Calculated properties

Cu2Sb-type MnAlGe (P4/nmm, No. 129), (111) face by DFT-r2SCAN => surface energy 1.2 J/m²
D03 Fe3Ga (Fm-3m), (311) surface by DFT-r2SCAN => surface energy 1.9 J/m²
Fe3Al2Si3 (P-1, No. 2) by DFT-HSE06 => calculated band gap 1.0 eV; vs lab value: band gap = 0.18 eV (polycrystal, Arrhenius plot of resistivity)
Y2SiTe (I41/amd, No. 141) by DFT-r2SCAN => bulk modulus 64 GPa
POBr2F (Pnma), (121) surface by r2SCAN+rVV10 => surface energy 0.1 J/m²
BaAg2S2 (P-3m1, No. 164) by AFQMC on cohesion (with the RPA's size correction) => cohesive energy by AFQMC 3.741 eV per atom, share of the cohesive energy that comes from correlation 41 %
Si2Se (Pmmn, No. 59) by rev-vdW-DF2 => volume 22 Å³ per atom
MgSnN2 (I-42d, No. 122) by DFT-r2SCAN => shear modulus 65 GPa, Young's modulus 167 GPa
TaMoN (P4/nmm, No. 129) by r2SCAN+DMFT at 600 K => magnetic ions' share of the states at the poorer edge of the gap by DMFT, taken as 0 if there is no gap or a wide band sets it 0.00 %
ZrTeSe (P3m1, No. 156) by r2SCAN+rVV10 => density 5.81 g/cm³, energy above competing phases 3 meV/atom, cohesive energy 5.04 eV/atom
Nb2Co3Si (P63/mmc) by DFT-r2SCAN (remark: the magnetic order is undecided) => magnetic moment 0.0 μB per atom
L11 NiCu, j: 0.0, double counting: fixed, bands: pbesol, kelvin: 600 by PBEsol+DMFT at 600 K with J = 0 eV and a fixed double counting, paramagnetic => paramagnet's gap by DMFT 0.0 eV, mass enhancement by DMFT 1.88, electronic heat capacity coefficient γ by DMFT, per formula unit 7.8 mJ/(mol K²), paramagnet's largest lasting local moment along one axis by DMFT 0.21 μB, largest instantaneous local moment along one axis by DMFT 0.98 μB
half-Heusler TiPtSn by r2SCAN+rVV10 => bulk modulus 156 GPa
Na3SbO4 (P2/c), (011) surface by DFT-r2SCAN => surface energy 0.7 J/m²
Suzuki-type Li6MgBr8 (Fm-3m) by DFT-HSE06 => calculated least direct gap 5.98 eV
InTe5 (Cm, No. 8) by r2SCAN+rVV10 => density 6.65 g/cm³, energy above competing phases 97 meV/atom, cohesive energy 2.59 eV/atom, states at Fermi level 0.63 per eV per atom
chalcopyrite CuGaTe2 by r2SCAN+rVV10 => relative energy of the α-NaFeO2-type form 208 meV per atom
Li4V3OF11 (P1) by r2SCAN+U => magnetic moment 0.0 μB per atom
Ru4Al3Ge (Pmmm, No. 47) by DFT-r2SCAN => magnetic moment 0.0 μB per atom
YF3 (Pm-3m, No. 221) by r2SCAN+rVV10 => volume 20 Å³ per atom; vs lab value: YF3 (Pnma): volume = 11.95 Å³/atom (diffraction)
ZrNbC2 (R-3m) by DFT-r2SCAN => bulk modulus 271 GPa
Mn6FeCo (P4/mmm, No. 123) by DFT-r2SCAN => magnetic moment 1.1 μB per atom
Ta3GaN (Cmcm, No. 63) by DFT-r2SCAN => density 14.59 g/cm³, energy above competing phases 48 meV/atom, cohesive energy 7.02 eV/atom, states at Fermi level 0.38 per eV per atom
Li2MgH4 (P4122, No. 91) by DFT-HSE06 => calculated least direct gap 4.80 eV
Sr2GdCu3O7 (Pmmm, No. 47) by r2SCAN+U => volume 13 Å³ per atom
Sb2TeI (R-3m), (0001) surface by r2SCAN+rVV10 => ionization energy 4.7 eV
Cd2Sn2As3P (C2, No. 5), (110) face by r2SCAN+rVV10 => surface energy 0.8 J/m²
Ca5Co3Si4O16 (P-1, No. 2) by r2SCAN+U => bulk modulus 112 GPa
Co2GeP (P21/c), (010) surface, no spin by DFT-r2SCAN => surface energy 1.9 J/m²
frankdicksonite (BaF2) by DFT-r2SCAN => magnetic moment 0.0 μB per atom
CeFe4B4 (P42/n) by DFT-r2SCAN => calculated band gap 0.0 eV
Ca3AlAs3 (Pnma) by diffusion Monte Carlo on cohesion (with LDA's fixed nodes, against r2SCAN) => correction by diffusion Monte Carlo to the cohesive energy -0.20 eV per atom